Computed values

formula & symmetry & system & measured & theory & remark & result \\
\hline
CaLaZnTaO6 & Cm & - & - & HISS+SOC & - & transverse acoustic velocity v$_{T}$ in polycrystalline form 3.016 km s⁻¹; Debye temperature from elastic wave velocities 435.5 K \\
VZr$_{2}$ & P6/mmm & - & - & DFT-PBEsol & - & volume per atom 18.8 Å3/atom \\
AuBa$_{2}$ClO$_{2}$ & R$\bar{3}$m & - & - & N12 & - & calculated E$_{g}$^dir 2.544 eV \\
B3 BeSe & - & ε$_{biax}$ = +1.2% in the (111) plane & unstrained BeSe (zincblende, F-43m): smallest direct gap 5.5 eV (direct gap at zone centre) & DFT-HSE06 & - & calculated E$_{g}$^dir 5.243 eV; E(ε) − E(0) 2.814 meV atom⁻¹; mean in-plane stress σ$_{∥}$ (positive = tensile) 2.241 GPa \\
wurtzite-derived BeN$_{2}$Si & - & at 5 GPa & BeN2Si (Pna21) at ambient pressure: volume 8.36 Å³/atom (diffraction) & DFT-r2SCAN & - & volume per atom 8.2 Å3/atom \\
L12 Al$_{3}$Nb & - & - & - & DFT-HSE06 & - & volume per atom 15.6 Å3/atom \\
AlRu & P21/m & on the lattice of AlCu & unstrained AlRu (Pm-3m): band gap 0 eV (metallic, no gap) & DFT (LDA) & - & calculated bandgap energy 0.00 eV \\
TiWB & Cmcm & - & - & r2SCAN+SOC & - & electronic DOS in a window of about ±0.2 eV centered on the Fermi energy 0.469 states/eV per atom \\
Nb$_{3}$Ru & Immm & - & - & DFT-HSE06 & - & calculated bandgap energy 0.00 eV \\
AsBa$_{4}$FSe$_{2}$ & P2/m & - & - & PET-MAD-S 1.6+D3(BJ) (machine-learned potential) & - & volume per atom 34.0 Å3/atom \\
AgHf & P2$_{1}$/m & - & - & DFT-PBEsol & doubtful: it relaxed to a cell whose proportions differ from the given one's by over 8% & VRH Poisson's ratio 0.388; longitudinal sound velocity v$_{l}$ (polycrystalline) 3.605 km s⁻¹; transverse acoustic velocity v$_{T}$ in polycrystalline form 1.545 km s⁻¹; Debye temperature from elastic wave velocities 194.4 K \\
CaAg2Sn & Fm-3m & - & - & r2SCAN+rVV10 & doubtful & Fermi velocity averaged over the Fermi surface 9.743 10⁵ m/s \\
ordered CuAl$_{0.5}$Ga$_{0.5}$SSe & C2 & - & - & PBEsol+U & - & volume per atom 19.8 Å3/atom \\
Pd2Tl3 & P-3m1 & -0.8% biaxial strain in the (10-10) plane & - & PET-OMat-S (machine-learned potential) & - & volume per atom 23.0 Å3/atom \\
MnRu2Ga & R-3m & - & - & DFT-PBEsol & - & volume per atom 12.9 Å3/atom \\
Hf$_{2}$SSe$_{5}$Sn & P3m1 & - & - & HSE06+D3(BJ) & - & formation energy -1.22 eV per atom \\